According to sX-LDA, zinc-blende AlAs (F-43m) has a calculated smallest direct gap of 2.472 eV. As measured, it has a smallest direct gap of 3.02 eV.
At the PBE0-1/3 level, Al3GaN4 (R3m, rhombohedral) shows a calculated smallest direct gap of 5.884 eV. Experiment gives Al0.75Ga0.25N (alloy, wurtzite, P63mc) a band gap of 5.25 eV (film, 300 K, deep-UV photoluminescence).
According to hybrid DFT (HSE06), In2PAs (P3m1, trigonal) (biaxial ε_∥ = -1.2%, (0001) plane) has a calculated smallest direct gap of 0.626 eV.
At the DFT (LDA) level, ZnBeMgSe3 (P3m1, trigonal) (+1.2% [1-100]/[0001] shear strain) shows a calculated smallest direct gap of 1.913 eV.
At the hybrid DFT (HSE06) level, Ba2CN2BrI (Cm, monoclinic) shows a calculated smallest direct gap of 5.145 eV.
At the hybrid DFT (HSE06) level, In3GaAs4 (R3m) (on the lattice of In3GaP4) shows a calculated smallest direct gap of 0.809 eV. As measured, unstrained In0.75Ga0.25As (alloy, F-43m) has a band gap of 0.57 eV (12 K, band-to-band photoluminescence peak).
According to DFT (LDA), PbRhTiLi (F-43m, cubic) has a calculated smallest direct gap of 1.418 eV.
At the B3LYP level, 4H-stannic sulfide (P6_3mc, hexagonal) shows a calculated smallest direct gap of 3.001 eV. As measured, SnS2 (CdI2 type, P-3m1) has a smallest direct gap of 2.88 eV (single crystal, forbidden direct transitions, optical absorption).
At the DD-RSH-CAM level, Zn2HgCdTe4 (Cm, monoclinic) (uniaxial strain ∥ [100]: -1%) shows a calculated smallest direct gap of 1.425 eV.
According to DFT (r2SCAN), Hg3Zn3SeTe5 (Pmm2, orthorhombic) has a calculated smallest direct gap of 0.324 eV.
According to hybrid DFT (HSE06), Ga3N2P (P31m, trigonal) has a calculated smallest direct gap of 1.121 eV.
According to PBEsol0, InBNP (P3m1, trigonal) (external pressure of 5 GPa) has a calculated smallest direct gap of 1.504 eV.
At the hybrid DFT (HSE06) level, Rb2Li2ThO4 (C2/m) shows a calculated smallest direct gap of 4.314 eV.
According to hybrid DFT (HSE06), Ga2SiO5 (Cmcm, orthorhombic) has a calculated smallest direct gap of 5.587 eV.
According to DFT (PBEsol), Cs2TeCl4I2 (I4/mmm, tetragonal) (external pressure of 4.5 GPa) has a calculated smallest direct gap of 1.542 eV.
According to HISS, orthorhombic perovskite strontium zirconium trioxide (Pnma, orthorhombic) (+6.75% [010]/[100] shear strain) has a calculated smallest direct gap of 5.973 eV.
At the hybrid DFT (HSE06) level, Cu2NaAsTe4 (I-42m, tetragonal) shows a calculated smallest direct gap of 1.109 eV and a hole mass (harmonic mean over directions) of 0.549 m_e.
At the DFT (PBEsol) level, zinc germanium diphosphide (P-4m2, tetragonal) (remark: doubtful: the gap is so narrow that the bands may be crossed or inverted) shows a calculated smallest direct gap of 0.304 eV. Measurements on ZnGeP2 (I-42d) find a smallest direct gap of 2.39 eV (300 K, reflectance spectra).
According to LDA (VWN), titanium disulphide (C2/m, monoclinic) (remark: doubtful: the gap is so narrow that the bands may be crossed or inverted) has a calculated smallest direct gap of 0.187 eV.
At the DFT (PBEsol) level, Ba2Sr2AsSbI2 (P2/m) (on the lattice of Ba2Sr2AsSbBr2) shows a calculated smallest direct gap of 0.609 eV.
At the hybrid DFT (HSE06) level, Zr3GeO8 (I-42m) (-1% biaxial strain in the (110) plane) shows a calculated smallest direct gap of 5.878 eV.
At the HISS level, Tc2As3P5 (P1, triclinic) shows a calculated smallest direct gap of 1.376 eV and a hole mass (harmonic mean over directions) of 0.578 m_e.
At the evGW@r²SCAN level, Be3HgS2Se2 (Pmm2, orthorhombic) shows a calculated smallest direct gap of 3.041 eV.
According to hybrid DFT (HSE06), InYS2 (R-3m, rhombohedral) (using the YInSe2 cell parameters) has a calculated smallest direct gap of 2.824 eV.